How well do first-principles methods describe CdC12N2H10Br2 (P-1)?

Volume. Calculations give 11.31 Å³/atom with r²SCAN+rVV10. In the lab it is 11.89 Å³/atom (295 K, diffraction).